First-principles data

formula, space group, case, method, mean atomic volume [Å3/atom], experiment
GaInPSb, No. 160, +0.8% uniaxial strain parallel to [0001], rev-vdW-DF2, 28, -
BaSrZr2O6, P4/mmm, -0.75% biaxial strain in the (001) plane, GGA-PBE, 15, -
Lu2CoRu5B4, Cmmm, +2% biaxial strain in the (010) plane, rSCAN, 13, -
Tl2TaNbO6, P4/mmm, -, MACE-MPA-0+D3(BJ) (machine-learned potential), 14, -
delta′-NTi₂, No. 141, biaxially strained by +0.75% in the (001) plane, GFN1-xTB (tight binding), 12, unstrained NTi2 (I41/amd): volume = 12.58 Å³/atom (diffraction)
L10 FePd, -, opposite spins on successive (001) layers, GGA-PBEsol, 13, -
nitratine (NaNO3), R-3c, -, PBE+D3, 12, volume = 12.50 Å³/atom (diffraction)
AlNdSi, No. 109, -, PET-OMat-S (machine-learned potential), 22, -